compound  space group  case  theory  remark  result  observed
SrAl2O4  P21  -  r2SCAN  -  shortest distance from O to its first shell of neighbours 1.743 Å; longest distance from O to its first shell of neighbours 1.770 Å  -
CsLiTeBr4Cl2  C2  -  HSE06  -  lattice constant a 6.892 Å; lattice constant b 12.17 Å; lattice constant c 8.072 Å; density 3.229 g/cm³; mean distance to the nearest neighbour 2.719 Å; β of the conventional cell 92.32 °  -
C$_{7}$H$_{8}$O$_{2}$Te  P$\bar{1}$, no. 2  P = 4 GPa  rev-vdW-DF2  -  hole mass (harmonic mean over directions) 1.426 m_e  -
C$_{4}$H$_{9}$N$_{5}$  C2/c, no. 15  -1.5% (001) biaxial strain  r2SCAN  -  calculated band gap 5.7 eV  -
BiSbO4  I41/amd  -  LAK  -  calculated band gap 3.1 eV  -
MgRh$_{4}$Al$_{3}$  Cmmm, no. 65  +1.5% (001) biaxial strain  PBEsol  -  calculated band gap 0.0 eV  -
UPd₂Al₃  #191  -  PBEsol  not the ground state  energy of formation -0.5 eV per atom  -
TiSe$_{2}$  P6$_{3}$mc, no. 186  (0001) biaxial strain, ε$_{∥}$ = -3%, ε$_{⊥}$ = 0  r2SCAN+D3(BJ)  -  mean distance to the nearest neighbour 2.522 Å; shortest distance from Se to its first shell of neighbours 2.520 Å; longest distance from Se to its first shell of neighbours 2.526 Å  -
NbMoN$_{2}$  P$\bar{6}$m2, no. 187  -  PET-OMat-S (machine-learned potential)  -  energy of formation -0.8 eV per atom  -
Sc$_{2}$ZrNiCu$_{2}$Al$_{3}$  Amm2, no. 38  -  r2SCAN+rVV10  -  density of states within about 0.2 eV of the Fermi level 0.497 states/eV per atom  -
Li$_{2}$Ge$_{2}$Te$_{3}$  C2/m, no. 12  -  rVV10  doubtful: it includes the strain energy of another functional's geometry  energy of formation -0.4 eV per atom  -
C2H5F6N2Sb  P21/c  -  r2SCAN+D4  -  volume 11 Å³ per atom  volume 11.39 Å³/atom (143 K, diffraction)
zinc-blende MgSe  F$\bar{4}$3m, no. 216  -  r2SCAN  -  volume 26 Å³ per atom  -
Ru$_{3}$Ag$_{2}$Co$_{2}$  C2/m, no. 12  -  PBEsol  -  net moment 0.4 μB per atom  -
Ag8In3Sn  R3m  -  HSE06  -  volume 20 Å³ per atom  -
Na$_{2}$La$_{2}$SbCl$_{5}$  I4/mmm, no. 139  -  r2SCAN+rVV10  doubtful: it includes the strain energy of another functional's geometry  energy of formation -2.0 eV per atom  -
ZrTa$_{3}$Pt$_{2}$Ge$_{4}$  P1, no. 1  -  r2SCAN+D3(BJ)-ATM  -  density of states within about 0.4 eV of the Fermi level 0.349 states/eV per atom  -
Mg$_{4}$SnSiO$_{8}$  P3m1, no. 156  -  SevenNet-l3i5+D3(BJ) (machine-learned potential)  without LO-TO splitting  top optical phonon 884 cm⁻¹  -
SiH$_{3}$Cl  Cmc2$_{1}$, no. 36  P = 1 GPa  rev-vdW-DF2  -  volume 14 Å³ per atom  -
CaGa$_{2}$S$_{4}$  I422, no. 97  -  PBEsol  -  mean electron mass 0.36 electron masses  -
MnOs6Ga  P-6m2  -  PBEsol  -  energy of formation 0.2 eV per atom  -
RuCo$_{4}$NiTi$_{2}$  R$\bar{3}$m, no. 166  -  PBEsol  -  volume 12 Å³ per atom  -
TaNiTe$_{5}$  Cmcm, no. 63  -  HSE06  doubtful  density of states within about 0.4 eV of the Fermi level 0.238 states/eV per atom  -
Co$_{3}$SiGe$_{2}$  P$\bar{3}$m1, no. 164  -  PBEsol+SOC  -  density of states within about 0.2 eV of the Fermi level 0.870 states/eV per atom; largest spin moment on one atom 0.625 μB; largest orbital moment on one atom, in size 0.024 μB  -